Formula; Space group; Case; Theory; Remark; Result; experiment
TiPt3Si4; Pm, No. 6; +3% biaxial strain parallel to (001); PET-MAD-S 1.6 (machine-learned potential); -; mean atomic volume 15.7 A^3/atom; -
La2YAl3O9; P-3m1, No. 164; -; r2SCAN+rVV10; -; electron band mass 0.52 m₀; -
PbSnTe2; P4/mmm, No. 123; -; r²SCAN; -; "a-axis length 4.567 Å; cell parameter along the c axis 6.459 Å; ρ_calc 7.163 g/cm3; mean nearest-neighbor separation 3.229 Å; minimum first-shell distance around Pb 3.229 Å; distance from Pb to its farthest first-shell neighbor 3.229 Å"; -
KLaTi2O6; Amm2, No. 38; +2% strain along [001], no Poisson relaxation; GGA-PBE; -; "frequency of the lowest Γ-point optical mode (negative values denote imaginary frequencies) 67.82 cm⁻¹; mean high-frequency relative permittivity 5.882; directionally averaged long-wavelength refractive index 2.425"; -
RhO2; Fm-3m, No. 225; -; GGA-PBEsol; -; mean atomic volume 9.5 A^3/atom; -
PtIr7Ge7Si; Cm, No. 8; lattice fixed to that of PtNi7Ge7Si; GGA-PBEsol; -; density of states within about 0.4 eV of the Fermi energy 0.366 states/eV per atom; -
B2NP; R3m; -; GGA-PBE; without LO-TO splitting; highest Γ-point phonon frequency 975 cm⁻¹; -
ferroselite (FeSe2); -; ε_[010] = +1.2%, uniaxial; GGA-PBEsol; doubtful: the k-points may have missed a band edge, or a crossing of bands; calculated E_gap 0.36 eV; unstrained FeSe2 (Pnnm): band gap = 0.9 eV
Zn2SnGeO6; R3, No. 146; -; SevenNet-l3i5+D3(BJ) (machine-learned potential); -; "Voigt–Reuss–Hill shear modulus 82.58 GPa; Young's modulus (Voigt–Reuss–Hill average) 216.0 GPa; stiffness matrix element C11 329.3 GPa; stiffness matrix element C12 153.1 GPa; stiffness matrix element C13 118.7 GPa; stiffness matrix element C33 263.9 GPa"; -
SrBiCuSe3; Cmcm, No. 63; -; SevenNet-l3i5 (machine-learned potential); -; formation energy -0.86 eV atom⁻¹; -
Ge4SSe3; Pm; -; DFT-LDA; -; electron band mass 0.19 m₀; -
AlGa; P4/mmm; at 6 GPa; DFT-LDA; -; calculated E_gap 0.00 eV; -
Cu2TlGaS4; I-4; -; DFT-LDA; without LO-TO splitting; highest Γ-point phonon frequency 336 cm⁻¹; -
LuZn3PAs2; P-6m2, No. 187; +1% strain along [0001], no Poisson relaxation; PBEsol+U; -; "energy relative to the unstrained structure 1.212 meV/atom; tension-positive uniaxial stress 1.645 GPa"; -
TaW2Ti; Pmmm, No. 47; -; GGA-PBEsol; -; "ρ_calc 15.41 g/cm3; mean nearest-neighbor separation 2.744 Å; a-axis length 3.160 Å; length of lattice vector b 4.486 Å; cell parameter along the c axis 4.534 Å; mean Ti-site bond distance (CN = 8) 2.754 Å"; -
ordered Cd0.6Zn0.4O; R-3m, No. 166; ε_[0001] = +1%, uniaxial; GGA-PBE; doubtful; density of states within about 0.2 eV of the Fermi energy 0.021 states/eV per atom; -
RbMgBO3; P63/mmc, No. 194; -; r2SCAN+rVV10; -; formation energy -2.56 eV atom⁻¹; -
ordered Sn0.5Ge0.5O2; P21/c, No. 14; -; GGA-PBE; without LO-TO splitting; highest Γ-point phonon frequency 740 cm⁻¹; -
Mn2PtNi9; P4/mmm, No. 123; -; PET-OMat-S (machine-learned potential); -; "Voigt–Reuss–Hill shear modulus 87.06 GPa; Young's modulus (Voigt–Reuss–Hill average) 225.5 GPa; stiffness matrix element C11 251.7 GPa; stiffness matrix element C12 151.7 GPa; stiffness matrix element C13 147.3 GPa; stiffness matrix element C33 252.4 GPa"; -
ordered In0.25Ga0.75As; Amm2, No. 38; +3% biaxial strain parallel to (001); GFN1-xTB (tight binding); -; mean atomic volume 24.9 A^3/atom; -
ordered Al0.5In1.5O3; R3, No. 146; -0.8% biaxial strain parallel to (0001); GGA-PBE; -; mean atomic volume 11.8 A^3/atom; -
ordered MnS0.5Se0.5; C222, No. 21; under +3.38% shear between [001] and [100]; GGA-PBEsol; -; magnetic moment per atom 0.00 Bohr magnetons per atom; -
SiO2; Cc, No. 9; -; PBE+D3; -; mean atomic volume 13.9 A^3/atom; volume = 14.74 Å³/atom (diffraction)
baddeleyite-type TiO2; -; at 7.5 GPa; GGA-PBEsol; -; calculated E_gap 2.12 eV; TiO2 (phase not stated) at ambient pressure: band gap = 3.05 eV (at T above 800 K)